DFT results

Crystal	Space group	System	Theory	Remark	Result	experiment
ordered AlSb0.5P0.5	#122	gap: own, wavelength: 589, thickness: 500	r2SCAN with independent particles and r2SCANh's gap, at long wavelengths	-	index of refraction n(λ → ∞) at the independent-particle level 2.93; long-wavelength birefringence in the independent-particle approximation 0.015	-
NdGa3(BO3)4	R32	-	r2SCAN meta-GGA	-	heat of formation -2.58 eV/atom	-
Li2SrAg2	P4/mmm	-	DFT (PBEsol)	-	shear modulus of elasticity 14 GPa; Young's modulus E 36 GPa	-
ordered Mg0.75Zn0.25S	#31	temperature: 300, mass of: S, mass: 79.0	Boltzmann equation in r2SCAN+rVV10, with S's mass set to 79	-	orientation-averaged phonon thermal conductivity at room temperature from the Boltzmann transport equation using r²SCAN and a modified mass for one element 16.13 W/mK; largest principal value of the r2SCAN BTE lattice thermal conductivity tensor at room temperature with the mass of one element artificially altered 16.89 W/mK; κ_lat along the lowest-conductivity axis (T = 300 K, BTE, r²SCAN, mass of one atomic species changed) 15.48 W/mK; κ_lat anisotropy ratio (max/min) at room temperature from the r2SCAN phonon BTE with mass substitution on a single element 1.09; isotopically pure average lattice thermal conductivity at room temperature (r2SCAN, BTE, one element's mass changed) 16.81 W/mK; mean relative phonon linewidth at room temperature (BTE, r2SCAN, one element's mass changed) 0.71 %	-
inverse Heusler GaCoFe2	-	(110)-oriented surface	r2SCAN meta-GGA	-	WF 4.66 eV	-
WO5P	#33	-	r2SCAN+U	without LO-TO splitting	ω_max(Γ) 1258 cm^-1	-
CdPbGeAsP	P1	(1-10) surface	r2SCAN meta-GGA	perhaps lowered by a distortion	γ_surf 0.48 J/m²	-
kyanite (Al2SiO5)	#2	-	HSE06 hybrid DFT	-	calculated smallest direct band-gap energy Eg,dir 7.82 eV	band gap 9.4 eV (kyanite, 300 K, normal-incidence specular reflectance)
OsLa3Si2	#62	-	r2SCAN meta-GGA	-	shear modulus of elasticity 23 GPa; Young's modulus E 60 GPa	-
AlSb	F-43m	-	r2SCAN meta-GGA	-	mean atomic volume 29.4 Å^3/atom	volume 28.86 Å³/atom (diffraction)
orthorhombic LaGaO3	Pnma	-	r2SCAN meta-GGA	-	r2SCAN-BTE κl ∥ a at room temperature 4.88 W/mK; lattice thermal conductivity along the b axis at room temperature (BTE, r2SCAN) 3.86 W/mK; lattice contribution to the c-axis thermal conductivity at room temperature from Boltzmann transport theory at the r2SCAN level 5.34 W/mK; Λ at κ_cum/κL = 0.5 (r2SCAN phonon BTE, 300 K) 25.8 nm; mean κ_lat at room temperature with no phonon–isotope scattering (r2SCAN phonon BTE) 4.71 W/mK; 4ph scattering rate Γ_4ph normalised by the total rate for heat-carrying modes at room temperature (BTE with r2SCAN force constants) 7.0 %	-
Ga4HgAs4Se	#160	-	Boltzmann equation in r2SCAN	-	wave-like tunneling fraction of the lattice thermal conductivity at room temperature from the Boltzmann transport equation with r2SCAN 3.23 %; r2SCAN Boltzmann-transport lattice thermal conductivity anisotropy (highest/lowest direction) at room temperature 5.14; r2SCAN BTE phonon thermal conductivity κph in the direction of poorest heat conduction at room temperature 1.07 W/mK; ⟨Γ/ω⟩ (phonon BTE, r2SCAN, 300 K) 2.63 %; average lattice thermal conductivity at room temperature (r2SCAN) 4.04 W/mK	-
Ta3In2S6	#155	-	r2SCAN meta-GGA	-	density 6.49 g/cm³; E_compound − E_competing phases 0 meV/atom; crystal binding energy relative to isolated atoms 5.29 eV/atom; total DOS at the Fermi energy 0.24 per eV per atom	-
Sc5Sb4S	I4/mmm	-	r2SCAN+rVV10	-	median-to-maximum ratio of the plasma frequencies along the three principal axes 1; flat-surface solar absorptance 57 %; visible light transmittance of a film 200 nm thick 0.00 %; localised surface plasmon Q factor (−ε1/ε2) for 555 nm light 0.00; optical reflectance for 555 nm light 43 %; absolute reflectance anisotropy between polarizations at 555 nm 0 points	-
LuCuGe	P-6m2	(10-12) surface	r2SCAN meta-GGA	-	γ_surf 1.44 J/m²	-
ZrZn2O4	#12	-	HSE06 hybrid DFT	-	calculated smallest direct band-gap energy Eg,dir 4.70 eV; calculated electronic band gap Eg with SOC included 4.70 eV	-
ZnCo2Zr2	#71	-	r2SCAN meta-GGA	-	mean atomic volume 15.8 Å^3/atom	-
SnMgO3	#33	-	HSE06 hybrid DFT	-	magnetic moment per atom 0.00 μB per atom	-
Er2LaSi4	#71	-	r2SCAN meta-GGA	-	mean atomic volume 21.1 Å^3/atom	-
InAu2Y2	#127	-	r2SCAN, with independent particles	-	thin-film extinction coefficient (k) at λ = 193 nm 1.59; thin-film refractive index (n) at λ = 193 nm 1.41; film thickness required to reach an optical density of 3 at 193 nm 69 nm	-
NaP5	#62	-	HSE06 hybrid DFT	-	calculated smallest direct band-gap energy Eg,dir 2.07 eV	-
Sc4PbTe3	#139	-	the Boltzmann equation for a metal (r2SCAN, scaled by Ziman's formula, with PBEsol's spin-orbit correction)	-	r2SCAN Ziman electron-phonon resistivity at 77 K, SOC-corrected where applicable 6.27 μΩ cm	-
Mn4OF6	#137	-	r2SCAN+U	-	magnetic moment per atom 0.00 μB per atom	-
InZnAgSe3	#8	-	strained cells' levels (r2SCAN, without spin-orbit coupling)	-	conduction-band deformation potential 4.7 eV	-